Computed values

| crystal | space group | functional | bulk modulus [GPa] | expt. |
|---|---|---|---|---|
| CuPS | No. 62 | r2SCAN | 88 | - |
| Sn₂Zr₃ | No. 127 | r2SCAN | 112 | - |
| double perovskite Ca₂FeO₆Re | - | r2SCAN | 175 | bulk modulus = 189 GPa (powder, 295 K, synchrotron XRD in a diamond anvil cell to about 30 GPa) |
| BaBiCaGdO₆ | No. 2 | r2SCAN | 126 | - |
| 2H-LiS₂Ta | - | r2SCAN | 92 | - |
| Mo₂Si₅Ti₄ | No. 72 | r2SCAN | 183 | - |
| I₂O₁₁S₂ | No. 14 | r2SCAN+rVV10 | 29 | - |
| Al2SbP | R3m | r2SCAN+rVV10 | 70 | - |